DFT (r2SCAN) run on H4MnO2BrCl in Cm finished: net spin moment = 0.6 μ_B/atom
DFT (PBEsol) run on CuGaO2 (copper gallium oxide) in P3m1 finished: lattice constant a = 3.184 angstrom, cell length c = 5.416 angstrom, ρ = 5.770 g/cm3, nearest-neighbor distance averaged over all atoms = 1.899 angstrom [expt.: CuGaO2 (R-3m): density 6.034 g/cm³ (X-ray)]
DFT (PBE) run on Cd4SSe2Te in P3m1, +1% biaxial strain in the (0001) plane, other dimensions held finished: energy relative to the unstrained structure = 1.572 meV atom⁻¹, mean in-plane normal stress in the tension-positive convention = 0.955 GPa
DFT (PBE) run on magnesium zinc oxide MgZn2O3 in P63mc finished: heat of formation = -1.8 eV atom⁻¹
DFT (PBEsol) run on manganese platinum arsenide MnPtAs in F-43m, AFM stacking of FM (001) layers finished: average volume per atom = 17 Å^3/atom
GFN1-xTB (tight binding) run on indium gallium aluminum nitride In2GaAlN4 in Pm, uniaxial [001] strain of -2% finished: average volume per atom = 15 Å^3/atom
DFT (PBE) run on RuIrAgCu in P3m1 finished: heat of formation = 0.2 eV atom⁻¹
PBEsol+D3(BJ) run on zinc-blende mercuric selenide finished: average volume per atom = 28 Å^3/atom [expt.: volume 28.07 Å³/atom (diffraction)]
DFT-LDA run on Al4PAs2Sb in Pm, +2.4% uniaxial strain along [001], other dimensions held finished: energy relative to the unstrained structure = 5.401 meV atom⁻¹, uniaxial stress (+ tensile, − compressive) = 3.070 GPa
DFT (PBEsol) run on tungsten molybdenum oxide WMoO6 in Fm-3m, ε_biax = +1% in the (001) plane finished: energy relative to the unstrained structure = 2.915 meV atom⁻¹, mean in-plane normal stress in the tension-positive convention = 5.485 GPa
DFT (PBE) run on intermetallic WMoIrAg in Pmm2 (remark: doubtful: it includes the strain energy of another functional's geometry) finished: heat of formation = 0.2 eV atom⁻¹
DFT (PBE) run on lead zirconium tin oxide Pb2ZrSnO6 in R3m finished: electron effective mass m* = 0.36 m0
PET-OMAD-S (machine-learned potential) run on NbW2IrO8 in Cmmm, +1.12% shear strain between [100] and [010] finished: energy relative to the unstrained structure = -0.068 meV atom⁻¹, shearing stress = 0.220 GPa
DFT (PBEsol) run on thallium scandium telluride TlScTe2 in P4/mmm finished: ρ = 7.949 g/cm3, nearest-neighbor distance averaged over all atoms = 3.247 angstrom, lattice constant a = 5.269 angstrom, cell length c = 3.796 angstrom, mean bond length between the Sc site and its 10 nearest neighbours = 3.343 angstrom
DFT-LDA run on niobium molybdenum selenide Nb3MoSe8 in Pmm2, ε_biax = +3% in the (010) plane (remark: doubtful: the k-mesh, or the interpolation on it, may be too coarse) finished: density of states within about 0.4 eV of the Fermi energy = 0.629 states/eV per atom
DFT (PBEsol) run on GeSi3O8 in P2/m, +3% uniaxial strain along [100] finished: lattice constant a = 4.375 angstrom, lattice constant b = 2.720 angstrom, cell length c = 8.417 angstrom, ρ = 4.723 g/cm3, nearest-neighbor distance averaged over all atoms = 1.793 angstrom, shortest Si–X distance (X in the first shell) = 1.772 angstrom